{"formula": "HfSnS4", "sg": "P3m1", "case": "+0.75% shear strain between [1-100] and [11-20]", "xc": "HSE06@PBE", "calculated E_g (direct) [eV]": 2.675}
{"formula": "Bi4SSe5", "case": "2D slab", "xc": "GGA-PBE", "calculated E_g (direct) [eV]": 1.317}
{"formula": "Al3Nb3N8", "sg": "Pm", "xc": "HSE06", "calculated E_g (direct) [eV]": 2.051}
{"formula": "BP", "sg": "P63/mmc", "xc": "PBE0", "calculated E_g (direct) [eV]": 1.114, "experimental value": "BP (F-43m): smallest direct gap 4.25 eV (film, photo- and electroreflectance)"}
{"formula": "vacancy-ordered double perovskite Cs2TeI6", "xc": "r2SCAN+D4", "calculated E_g (direct) [eV]": 1.803}
{"formula": "In4P2AsSb", "sg": "P-4m2", "case": "at 4 GPa", "xc": "PBE+D4", "remark": "doubtful: the gap is so narrow that the bands may be crossed or inverted", "calculated E_g (direct) [eV]": 0.045}
{"formula": "rhombohedral LaAlO3", "case": "+3% biaxial strain in (0001), no Poisson relaxation", "xc": "r²SCAN", "calculated E_g (direct) [eV]": 4.471, "experimental value": "unstrained LaAlO3 (R-3c): band gap 5.6 eV (single crystal, optical measurement)"}
{"formula": "chalcopyrite AgAlSe2", "sg": "I-42d", "case": "-4.5% biaxial strain in (100), no Poisson relaxation", "xc": "PBE0@PBE", "calculated E_g (direct) [eV]": 3.085, "experimental value": "unstrained AgAlSe2 (I-42d): band gap 2.55 eV"}
{"formula": "Mg2SnSiO6", "sg": "R3", "xc": "AM05", "calculated E_g (direct) [eV]": 3.805}
{"formula": "willemite-II Si3N4", "sg": "I-43d", "xc": "HSE06", "calculated E_g (direct) [eV]": 5.691, "experimental value": "Si3N4 (cubic spinel, Fd-3m): band gap 4.8 eV (powder, soft X-ray absorption and emission spectroscopy)"}
{"formula": "In3GaN4", "sg": "P3m1", "xc": "vdW-DF-cx", "remark": "doubtful: the gap is so narrow that the bands may be crossed or inverted", "calculated E_g (direct) [eV]": 0.023}
{"formula": "K2CaH2Cl2", "sg": "P4/mmm", "case": "constrained to the K2CaH2Br2 lattice", "xc": "LDA", "calculated E_g (direct) [eV]": 3.190}
{"formula": "SiGe", "sg": "Imm2", "xc": "GW (G0W0@PBE)", "calculated E_g (direct) [eV]": 1.607}
{"formula": "K6ZnTe4", "sg": "P63mc", "case": "+2% biaxial strain in the (0001) plane, other dimensions held", "xc": "HSE06@PBE", "calculated E_g (direct) [eV]": 2.185}
{"formula": "Al2SeS", "sg": "R3m", "xc": "PBEsol+D3(BJ)", "calculated E_g (direct) [eV]": 2.394}
{"formula": "KBiHf2O6", "sg": "Amm2", "case": "(001) biaxial strain, ε = +1.5%", "xc": "HSE06@PBE", "calculated E_g (direct) [eV]": 5.146}
{"formula": "NaSr3BiO6", "sg": "R-3c", "xc": "PBE0@PBE", "calculated E_g (direct) [eV]": 4.185}
{"formula": "Y2GaAlN4", "sg": "P3m1", "case": "at 3 gigapascals", "xc": "HSE06", "calculated E_g (direct) [eV]": 2.549}
{"formula": "MgSnO3", "sg": "R3m", "xc": "vdW-DF-cx", "calculated E_g (direct) [eV]": 1.190}
{"formula": "cubic AlF3", "case": "+1.5% biaxial strain in (111), no Poisson relaxation", "xc": "r²SCAN", "calculated E_g (direct) [eV]": 9.126, "experimental value": "unstrained AlF3 (R-3c): band gap 11.0 eV (approximate value)"}
{"formula": "In4TeSeS2", "sg": "P3m1", "xc": "PBE0", "calculated E_g (direct) [eV]": 1.470}
{"formula": "Li2O", "sg": "Fm-3m", "xc": "PBE+D4", "calculated E_g (direct) [eV]": 5.385}
{"formula": "Ge2ZrHfO6", "sg": "Pmm2", "xc": "HSE06", "calculated E_g (direct) [eV]": 2.973}
{"formula": "La2TaNbO8", "sg": "P2", "xc": "vdW-DF2", "calculated E_g (direct) [eV]": 3.659}